DFT results

DFT-LDA gives Li2SbTaO6 (space group R3) an electron effective mass of 0.66 electron masses. DFT (PBEsol) gives MnCo<sub>2</sub> intermetallic (space group P-3m1) a volume of 10.0 Å³ per atom. DFT (PBE) predicts that silicon carbide (SiC) (space group P3m1) (remark: without LO-TO splitting) has a highest zone-center phonon of 887 cm⁻¹. Measurements on SiC (3C (zinc blende), F-43m) find a highest zone-centre phonon of 797.5 cm⁻¹ (292 K, FTIR reflectance). r2SCAN meta-GGA gives lithium mercury silicide (LiHgSi<sub>12</sub>) (space group P6/mmm) a formation energy of 0.54 eV per atom. r2SCAN meta-GGA gives ordered InTe<sub>0.5</sub>S<sub>0.5</sub> (space group Fmmm) (under biaxial strain of +1.6% in the (001) plane) a longest distance from Te to its first shell of neighbours of 2.833 Å and a strain normal to the (001) plane of -1.193 %. WC gives titanium molybdenum silicide (TiMoSi<sub>2</sub>) (space group Pmmm) a calculated band gap of 0.00 eV. DFT (PBE) predicts that a sheet of molybdenum trioxide (MoO<sub>3</sub>) (+1.5% in-plane biaxial strain) has an electron affinity of 6.66 eV. DFT (PBE) predicts that tungsten trisulfide (WS<sub>3</sub>) (space group P4/ncc) has an electron effective mass of 0.64 electron masses. DFT-LDA gives TiZrSi2O8 (space group I-4m2) (remark: doubtful) an electron effective mass of 3.29 electron masses. revPBE gives TiTaMo<sub>6</sub> intermetallic (space group P4/mmm) (at p = 6 GPa) a density of states within about 0.2 eV of the Fermi level of 0.569 states/eV per atom. DFT (PBEsol) predicts that TiSiN2O (space group Cc) (+1.2% biaxial strain in the (010) plane) has an energy relative to the unstrained cell of 1.967 meV/atom and a mean in-plane stress, positive in tension of 2.118 GPa. DFT (PBE) gives monoclinic ZrO2 (space group P21/c) a density of 5.675 g/cm³, a mean distance to the nearest neighbour of 2.094 Å, a lattice constant a of 5.190 Å, a lattice constant b of 5.242 Å, a lattice constant c of 5.379 Å and a β of the conventional cell of 99.69 °. Experiment gives it a density of 5.7 g/cm³ (monoclinic, given as specific gravity) and a = 5.145, b = 5.208 Å (monoclinic (baddeleyite), on the paper's own axes). DFT-LDA predicts that ordered CdS<sub>0.375</sub>Se<sub>0.375</sub>Te<sub>0.25</sub> (space group P4mm) (remark: doubtful: it includes the strain energy of another functional's geometry) has a formation energy of -0.40 eV per atom. DFT (PBE) predicts that CaMg2Sb2 (space group P-3m1) (+1.2% uniaxial strain along [1-100]) has a lattice constant a of 4.727 Å, a lattice constant c of 7.563 Å, a density of 3.799 g/cm³, a mean distance to the nearest neighbour of 2.955 Å, a shortest distance from Sb to its first shell of neighbours of 2.874 Å and a longest distance from Sb to its first shell of neighbours of 3.302 Å. When unstrained CaMg2Sb2 (Al2CaSi2 type, P-3m1) is measured, the density is 3.95 g/cm³ (direct density measurement). When unstrained CaMg2Sb2 (P-3m1) is measured, a = 4.66, c = 7.58 Å (diffraction). DFT (PBE) gives δ′-niobium nitride (initial symmetry P63/mmc) a density of states at the Fermi level of 0.198 states/eV per atom and a mean Fermi velocity of 4.546 10⁵ m/s. r2SCAN meta-GGA gives W3HfSi5 (space group Cm) a formation energy of -0.20 eV per atom.